Calculated properties

Calculations on Föppl-structure lithium peroxide (uniaxial strain ε = -0.5% along [112̄0]) with GGA-PBEsol (remark: without LO-TO splitting) yield a highest phonon wavenumber at q = 0 (without LO–TO splitting) of 829 cm^-1. Experimentally, unstrained LiO (P63/mmc) has a highest zone-centre phonon of 790 cm⁻¹ (powder, Raman).

Calculations on Fe₂Pt₂PdNi₃ [Pmm2] with r²SCAN yield a magnetic moment per atom of 1.28 μ_B/atom.

Calculations on TaTi₂Se₆ [C2/m] with LDA (remark: doubtful: it includes the strain energy of another functional's geometry) yield a formation energy of -1.02 eV/atom.

With optB88-vdW, we obtain for LaLiH₂F₂ [R3m] a formation energy of -2.25 eV/atom.

With LDA, we obtain for ordered AlAs₀.₅Sb₀.₅ [R3m] ((0001) biaxial strain, ε = +1.5%) a V/N of 26.1 Å3/atom.

With r²SCAN, we obtain for Cs2PtI6 [Fm-3m] (+2.4% biaxial strain in the (111) plane, other dimensions held) (remark: doubtful) a hole effective mass (harmonic mean over directions) of 1.079 mₑ.

Calculations on Sn₂MnO₄ [Fmmm] with GGA-PBEsol yield a V/N of 12.4 Å3/atom.

With GGA-PBE, we obtain for ordered MnSi₀.₅Ge₀.₅ [P2₁] a lattice parameter a of 4.610 angstrom, a unit-cell edge length b of 4.608 angstrom, a lattice parameter c of 4.614 angstrom, a density of 7.137 g cm⁻³, a ⟨dNN⟩ of 2.327 angstrom and a lattice angle β of the conventional cell of 90.77 degrees.

Calculations on B2 rhodium aluminide [Pm3̄m] with GGA-PBE yield a density of states N(E) averaged over approximately EF ± 0.2 eV of 0.287 states/eV per atom, an average Fermi velocity of 5.500 10⁵ m/s, a shear modulus (VRH average) of 91.14 GPa, an E_Hill of 236.7 GPa, an energy relative to the P3m1 phase of -694.9 meV atom⁻¹ and a Poisson's ratio (Voigt–Reuss–Hill average) of 0.298.

With optB88-vdW, we obtain for ScN [P63/mmc] (-1.5% biaxial strain in the (0001) plane) a V/N of 13.2 Å3/atom. When unstrained ScN (Fm-3m) is measured, the volume is 10.94 Å³/atom (diffraction).

Calculations on CsCl-type HfCo with PW91 yield a V/N of 15.8 Å3/atom. When it is measured, the volume is 15.84 Å³/atom (diffraction).

Calculations on GaBNAs [P6̄m2] with PBE+D3(BJ) yield a V/N of 16.8 Å3/atom.